* W (space group Pm-3n), -0.75% biaxial strain in the (001) plane: AM05 mean atomic volume 15.5 Å3/atom; vs measured: unstrained W (Pm-3n): volume = 16.42 Å³/atom (diffraction)